{"formula": "rhombohedral AlIn₂O₆Sc", "sg": "R3", "xc": "PBE", "lattice constant a [Å]": 5.328, "lattice constant c [Å]": 14.17}
{"formula": "D019 Co₃W", "sg": "P6₃/mmc", "case": "palladium-on-cobalt substitution (Pd_Co), site fraction 1/18", "xc": "PBEsol", "lattice constant a [Å]": 5.081, "lattice constant c [Å]": 4.069, "mean distance from the doped site to its 12 nearest neighbours [Å]": 2.564, "change in volume per atom [%]": 1.836}
{"formula": "Ba5Si3", "sg": "P4/ncc", "xc": "r²SCAN", "lattice constant a [Å]": 8.525, "lattice constant c [Å]": 16.53, "experiment": "a = 8.436, c = 16.535 Å (diffraction)"}
{"formula": "tetragonal AgFSeSr", "sg": "P4/nmm", "xc": "PBE", "lattice constant a [Å]": 4.202, "lattice constant c [Å]": 9.365, "density [g/cm³]": 5.893, "mean distance to the nearest neighbour [Å]": 2.657, "shortest distance between two atoms [Å]": 2.522, "experiment": "a = 4.165 Å"}
{"formula": "Ga10AlInP10As2", "sg": "P1", "xc": "PBEsol", "lattice constant a [Å]": 7.765, "lattice constant b [Å]": 7.873, "lattice constant c [Å]": 10.28}
{"formula": "orthorhombic MgTe₃Zn₂", "sg": "Imm2", "case": "aluminum-on-zinc substitution (Al_Zn), site fraction 1/10", "xc": "PBEsol", "lattice constant a [Å]": 4.400, "lattice constant b [Å]": 13.16, "lattice constant c [Å]": 6.235, "mean distance from the doped site to its 4 nearest neighbours [Å]": 2.673, "change in volume per atom [%]": 1.496}
{"formula": "tetragonal BaPtSi₃", "sg": "I4mm", "case": "strontium-on-barium substitution (Sr_Ba), site fraction 1/5", "xc": "r²SCAN", "lattice constant a [Å]": 4.411, "lattice constant c [Å]": 10.01, "mean distance from the doped site to its 17 nearest neighbours [Å]": 3.342, "change in volume per atom [%]": -1.204}
{"formula": "orthorhombic InMg₂Sn", "sg": "Cmmm", "xc": "PBE", "lattice constant a [Å]": 6.571, "lattice constant b [Å]": 8.662, "lattice constant c [Å]": 3.361}
{"formula": "rhombohedral NiPd", "sg": "R3̄m", "xc": "PBE", "lattice constant a [Å]": 2.698, "lattice constant c [Å]": 12.70}
{"formula": "trigonal ordered Ga₂.₅Al₀.₅N₂As", "sg": "P3m1", "xc": "r²SCAN", "lattice constant a [Å]": 3.433, "lattice constant c [Å]": 17.25}
{"formula": "orthorhombic ordered Zr₀.₅Ti₀.₅Pb", "sg": "Pmma", "xc": "LDA", "lattice constant a [Å]": 8.281, "lattice constant b [Å]": 4.116, "lattice constant c [Å]": 5.038}
{"formula": "orthorhombic AsB₄N₃", "sg": "Pmm2", "xc": "r²SCAN", "lattice constant a [Å]": 2.775, "lattice constant b [Å]": 5.630, "lattice constant c [Å]": 3.911}
{"formula": "monoclinic ordered ScSbS₁.₅Te₁.₅", "sg": "Cm", "xc": "PBE+D3(BJ)", "lattice constant a [Å]": 19.59, "lattice constant b [Å]": 3.925, "lattice constant c [Å]": 7.022, "density [g/cm³]": 5.061, "mean distance to the nearest neighbour [Å]": 2.657, "β of the conventional cell [°]": 99.02}
{"formula": "Al4P3As", "sg": "I-42m", "case": "under -0.5% of biaxial strain in the (001) plane", "xc": "PBEsol", "lattice constant a [Å]": 5.495, "lattice constant c [Å]": 11.10}
{"formula": "trigonal Al₆Cu₃Pt", "sg": "P3m1", "xc": "r²SCAN", "lattice constant a [Å]": 4.157, "lattice constant c [Å]": 10.01}
{"formula": "MoNi3", "sg": "Pmmn", "xc": "PBEsol", "lattice constant a [Å]": 4.179, "lattice constant b [Å]": 4.964, "lattice constant c [Å]": 4.405, "density [g/cm³]": 9.886, "mean distance to the nearest neighbour [Å]": 2.475, "shortest distance between two atoms [Å]": 2.468, "experiment": "a = 5.06 Å (oP8, on the paper's own axes)"}
{"formula": "trigonal ordered Ge₁.₅Si₁.₅C", "sg": "P3m1", "case": "antimony-on-germanium substitution (Sb_Ge) (next to 1 Ge and 3 Si), site fraction 1/12", "xc": "r²SCAN", "lattice constant a [Å]": 3.572, "lattice constant c [Å]": 11.92, "mean distance from the doped site to its 4 nearest neighbours [Å]": 2.492, "change in volume per atom [%]": 2.236}
{"formula": "δ′-NbN", "sg": "P63/mmc", "xc": "LDA", "lattice constant a [Å]": 2.942, "lattice constant c [Å]": 5.475, "density [g/cm³]": 8.652, "mean distance to the nearest neighbour [Å]": 2.181, "shortest distance between two atoms [Å]": 2.181, "experiment": "a = 2.968, c = 5.535 Å (δ', anti-NiAs type, nominal formula, NbNx); NbN (B1 (NaCl), Fm-3m): density = 8.43 g/cm³"}
{"formula": "Cs", "sg": "P63/mmc", "xc": "PBE", "lattice constant a [Å]": 5.540, "lattice constant c [Å]": 8.834, "density [g/cm³]": 1.880, "mean distance to the nearest neighbour [Å]": 5.453, "shortest distance between two atoms [Å]": 5.453, "experiment": "Cs (Im-3m): density = 1.87 g/cm³ (293 K)"}
{"formula": "face-centered cubic nickel", "case": "substitutional zinc atom (Zn_Ni), site fraction 1/27", "xc": "PBEsol", "lattice constant a [Å]": 3.471, "mean distance from the doped site to its 12 nearest neighbours [Å]": 2.468, "change in volume per atom [%]": 0.703}
{"formula": "monoclinic ordered MoS₀.₅Se₀.₅Te", "sg": "Cm", "xc": "rVV10", "lattice constant a [Å]": 27.72, "lattice constant b [Å]": 3.440, "lattice constant c [Å]": 5.938, "β of the conventional cell [°]": 100.9}
{"formula": "FePtNi", "sg": "P1", "xc": "PBE", "lattice constant a [Å]": 2.690, "lattice constant b [Å]": 4.528, "lattice constant c [Å]": 6.876, "density [g/cm³]": 13.14, "mean distance to the nearest neighbour [Å]": 2.551, "mean distance from Ni to its 12 nearest neighbours [Å]": 2.635}
{"formula": "trigonal AsGa₃PSb", "sg": "P3m1", "xc": "LDA", "lattice constant a [Å]": 4.023, "lattice constant c [Å]": 9.882, "density [g/cm³]": 5.236, "mean distance to the nearest neighbour [Å]": 2.414, "shortest distance between two atoms [Å]": 2.345}
{"formula": "orthorhombic ordered PdGe₀.₅Si₀.₅", "sg": "Pmn2₁", "xc": "PBE", "lattice constant a [Å]": 3.469, "lattice constant b [Å]": 5.814, "lattice constant c [Å]": 6.272, "density [g/cm³]": 8.231, "mean distance to the nearest neighbour [Å]": 2.495, "shortest distance between two atoms [Å]": 2.450}
{"formula": "C", "sg": "Fd-3m", "case": "N substituting for C, 1 in 54", "xc": "PBEsol", "lattice constant a [Å]": 3.557, "mean distance from the doped site to its 4 nearest neighbours [Å]": 1.581, "change in volume per atom [%]": 0.288}
{"formula": "2H-zinc selenide", "case": "bismuth-on-selenium substitution (Bi_Se), +0.75% (0001) epitaxial strain, dopant fraction 1/18", "xc": "PBEsol", "lattice constant a [Å]": 4.009, "lattice constant c [Å]": 6.598, "mean distance from the doped site to its 4 nearest neighbours [Å]": 2.630, "change in volume per atom [%]": 1.347}
{"formula": "MgZnO2", "sg": "P3m1", "case": "N substituting for O (site 1 of 8), 12.5% N", "xc": "PBE", "lattice constant a [Å]": 3.283, "lattice constant c [Å]": 21.04, "mean distance from the doped site to its 4 nearest neighbours [Å]": 2.027, "change in volume per atom [%]": 0.108}
{"formula": "rhombohedral nickel monoaluminide (NiAl)", "sg": "R3̄m", "xc": "PBEsol", "lattice constant a [Å]": 4.047, "lattice constant c [Å]": 4.961, "density [g/cm³]": 6.065, "mean distance to the nearest neighbour [Å]": 2.479, "mean distance from Ni to its 8 nearest neighbours [Å]": 2.479, "experiment": "NiAl (B2, Pm-3m): density = 5.9 g/cm³"}
{"formula": "tetragonal Ge₂LaPd₂", "sg": "I4/mmm", "case": "gallium-on-germanium substitution (Ga_Ge), doped with 10% gallium", "xc": "r²SCAN", "lattice constant a [Å]": 4.384, "lattice constant c [Å]": 10.13, "mean distance from the doped site to its 5 nearest neighbours [Å]": 2.531, "change in volume per atom [%]": 0.059}
{"formula": "Ta3CN2", "sg": "Cm", "case": "Hf substituting for Ta (6-fold site), 1 in 18", "xc": "PBE", "lattice constant a [Å]": 5.219, "lattice constant b [Å]": 9.249, "lattice constant c [Å]": 2.945, "mean distance from the doped site to its 6 nearest neighbours [Å]": 2.233, "change in volume per atom [%]": 0.705}
{"formula": "monoclinic tantalum diarsenide (TaAs₂)", "sg": "C2/m", "case": "phosphorus-on-arsenic substitution (P_As) (5-fold site), doped with 4.17% phosphorus", "xc": "PBEsol", "lattice constant a [Å]": 9.316, "lattice constant b [Å]": 3.371, "lattice constant c [Å]": 7.745, "mean distance from the doped site to its 5 nearest neighbours [Å]": 2.656, "change in volume per atom [%]": -0.461}
{"formula": "orthorhombic O₅SnW", "sg": "Pmc2₁", "case": "niobium-on-tin substitution (Nb_Sn), site fraction 1/4", "xc": "PBEsol", "lattice constant a [Å]": 3.777, "lattice constant b [Å]": 7.702, "lattice constant c [Å]": 6.327, "mean distance from the doped site to its 6 nearest neighbours [Å]": 1.992, "change in volume per atom [%]": -0.250}